compound; symmetry; system; measured; theory; result
Zr5Te6; P-3m1; Na substituting for Zr (site 1 of 4), 1 in 15; -; r2SCAN; energy of substitution 0.99 eV
Mn2CoSn; F-43m; -; saturation moment per atom 0.745 μB (polycrystal, 5 K, SQUID); HSE06; magnetization M 2.25 μB per atom
trigonal Mg2BaPNO8; P3, trigonal; -; -; LDA; atomic volume 13.8 Å³ per atom
hexagonal AlNbZrC; P-6m2, hexagonal; (11-20) slab, 6.3-Å-thick slab; -; r2SCAN; vacuum work function 3.10 eV